Formula	Space group	Case	Functional	Remark	Result	expt.
triclinic TaSb$_7$F$_{40}$	P$\bar{1}$, triclinic	-	hybrid DFT (HSE06)	-	theoretical E$_{gap}$ 5.94 eV	-
cubic Mg$_3$ZnSe$_4$	P$\bar{4}$3m, cubic	-	G0W0 from r²SCAN (with r²SCAN's spin-orbit coupling added)	-	theoretical smallest direct gap from G0W0 with spin-orbit coupling 3.92 eV; theoretical energy of the minimum direct gap above E$_g$ in G₀W₀ with SO coupling 0.00 eV	-
TaMo2	I4/mmm	(101) surface	DFT (r2SCAN)	-	workfunction 3.83 eV	-
orthorhombic Mo$_2$IrB$_2$	Pnnm, orthorhombic	-	DFT (r2SCAN)	-	average volume per atom 11.2 Å³/atom	volume = 11.20 Å³/atom (diffraction)
monoclinic P$_4$Se$_4$(100)	P2$_1$/c, monoclinic	-	r²SCAN+rVV10	-	E$_{surf}$ 0.17 J m-2	-
tetragonal Tl$_2$CdSnTe$_4$	I$\bar{4}$2m, tetragonal	-	HSE06 with spin-orbit coupling where it matters, averaged at 300 K, over all directions	-	average hole effective mass (HSE06) 0.40 mₑ	-
monoclinic CrTa$_2$S$_6$	C2/m, monoclinic	-	r²SCAN+rVV10	-	enthalpy of formation -1.11 eV atom⁻¹	-
cubic La$_3$ScO$_6$	Ia$\bar{3}$, cubic	nonmagnetic calculation	DFT (r2SCAN)	-	average volume per atom 16.6 Å³/atom	-
trigonal Zr$_2$TiC$_3$	P$\bar{3}$m1, trigonal	dilute limit of Cr doping	DFT (r2SCAN)	-	solution energy of Cr 0.72 eV; Cr dissolution enthalpy under solute-saturated conditions 0.72 eV; relaxation volume of the Cr solute -2.1 Å^3	-
orthorhombic Ti$_4$GaN$_2$	Cmcm, orthorhombic	P in an interstitial position	DFT (r2SCAN)	-	net spin moment change of the simulation cell after inserting one phosphorus atom 0.00 μ_B	-
triclinic SrHf$_7$O$_{15}$	P$\bar{1}$, triclinic	-	DD-r²SCANH with spin-orbit coupling	-	theoretical E$_{gap}$ 6.74 eV	-
CuPt-ordered GaAlAs$_2$	R3m, rhombohedral	-	DFT (r2SCAN)	-	density 4.48 g/cm³; signed distance to the hull of all other phases (positive above) 3 meV/atom; cohesive energy per atom 3.58 eV atom⁻¹	-
monoclinic Ba$_2$Ag$_2$Te$_3$	C2/m, monoclinic	-	DFT (r2SCAN)	-	average volume per atom 33.9 Å³/atom	-
Tm5Rh4Ge10	P4/mbm	(221) surface	the study of adsorption in BEEF-vdW (on RPBE's structures)	-	BEEF-vdW ensemble spread of the H* binding energy 0.07 eV; BEEF-vdW ensemble spread in ΔE$_{ads}$(CO) 0.13 eV; σ$_{BEEF}$-vdW(ΔE$_{ads}$(H) − ΔE$_{ads}$(CO)) 0.10 eV	-
cubic Ti$_4$Ni$_2$O	Fd$\bar{3}$m, cubic	-	DFT (r2SCAN)	-	maximum local magnetic moment 0.46 μ_B; μ$_{0M}$ 0.41 T; magnitude of the spin polarisation of the Fermi-level density of states 46 %; ferromagnetic stabilization energy relative to the lowest competing magnetic order 10 meV per magnetic atom	-
CrMnCoSi	F-43m	neutral Co vacancy	DFT (r2SCAN)	-	change in total supercell magnetisation on introducing a vacancy -3 μ_B	-
tetragonal La$_2$MgO$_2$Se$_2$	P$\bar{4}$m2, tetragonal	-	DFT (r2SCAN)	-	r2SCAN electronic dielectric constant 5.19	-
rhombohedral Hf$_2$ZnAl$_3$(10$\bar{1}$1)	R$\bar{3}$m, rhombohedral	-	PET-MAD, on structures that it relaxed and DFT didn't	on the Hf side of (10−11), C next to Hf, H to Al and Hf	dissociative adsorption energy of CH$_4$ with fragments on neighboring sites, relaxed and evaluated with a machine-learned potential -0.94 eV	-
sillenite Bi$_{12}$GeO$_{20}$	-	-	hybrid DFT (HSE06)	-	theoretical E$_{gap}$ 3.71 eV	band gap = 3.2 eV
Y6WO12	R-3	-	DFT (r2SCAN)	-	energy cost of the most favourable interchange of two atoms of different species 2.01 eV	-
monoclinic Cu$_2$ZnGeTeSe$_3$(100)	Cm, monoclinic	-	r²SCAN+rVV10	-	E$_{surf}$ 0.56 J m-2	-
ZnMoO4	P-1	interstitial Ga	r²SCAN, against HSE06's band edges	-	donor ionization energy ΔE$_D$ from the conduction band edge 1.07 eV; acceptor ionization energy 4.89 eV; trap depth of the deepest defect level, relative to the nearest band edge 2.46 eV	-
cubic ScCu$_4$Sn	F$\bar{4}$3m, cubic	-	DFT (r2SCAN)	-	elongation of the equilibrium morphology 1; equilibrium crystal shape (ECS) flatness 1; average surface energy γ$_{avg}$ of the Wulff particle 0.969 J m-2; energy of formation of a 5 nm nanocrystal -0.088 eV atom⁻¹; sphericity of the equilibrium crystal shape 0.90	-
tetragonal Ag$_2$CdSiS$_4$(103)	I$\bar{4}$2m, tetragonal	-	r²SCAN+rVV10	-	ionization potential (semilocal DFT) 5.82 eV; semilocal electron affinity χ = E$_{vac}$ − E$_C$ 4.41 eV	-
chalcopyrite cadmium tin phosphide	I$\bar{4}$2d, tetragonal	-	hybrid DFT (HSE06)	-	theoretical E$_{gap}$ 1.20 eV	band gap = 1.17 eV
C49 zirconium disilicide(061)	-	-	DFT (PBEsol)	-	E$_{surf}$ 1.74 J m-2	-
orthorhombic YBiSe$_3$	Pnma, orthorhombic	-	HSE06+D3	-	net spin moment 0.00 μB/atom	-
rhombohedral Nb$_4$Au	R$\bar{3}$m, rhombohedral	-	DFT (r2SCAN)	the magnetic order is undecided	net spin moment 0.08 μB/atom	-
NaCdAsO4	Pnma	-	hybrid DFT (HSE06)	-	theoretical direct gap E$_g$^dir 4.06 eV	-
monoclinic Ti$_3$SnO$_8$	P2, monoclinic	-	a search for surface states (r²SCAN)	-	theoretical extent of unoccupied surface states into the band gap 0.00 eV; theoretical intrusion of filled surface bands into the bulk gap 0.31 eV; theoretical energy range of the band gap covered by surface states 0.31 eV	-
HfTi2Mn	Immm	-	DFT (r2SCAN)	-	compression modulus 140 GPa	-
monoclinic Ba$_2$SrUO$_6$	P2$_1$/c, monoclinic	-	r²SCAN+rVV10	-	compression modulus 102 GPa	-